First-principles data

K3NaMg4Sb4 [I4mm] / PET-OMAD-S (machine-learned potential) / mean atomic volume: 30.2 Å³ per atom
InAlN2 [P3m1] / PBE / mean atomic volume: 13.4 Å³ per atom
TaNbSi [P3m1] / r2SCAN / mean atomic volume: 17.6 Å³ per atom
zinc-blende GaAs [F-43m], -1.2% uniaxial strain along [110] / bond-order (force field) / mean atomic volume: 22.6 Å³ per atom; vs experiment: unstrained GaAs (F-43m): volume 22.59 Å³/atom (diffraction)
AuGa [P213] / PBEsol / mean atomic volume: 17.5 Å³ per atom; vs experiment: AuGa (Pnma): volume 17.14 Å³/atom (diffraction)
Ca3Tl2Cd [P-3m1] / PET-OMAD-S (machine-learned potential) / mean atomic volume: 27.4 Å³ per atom
CuAu-ordered InGaP2 / GFN1-xTB (tight binding) / mean atomic volume: 24.1 Å³ per atom
AlB2-type niobium diboride, uniaxial strain ∥ [0001]: -0.5% / r2SCAN / mean atomic volume: 9.2 Å³ per atom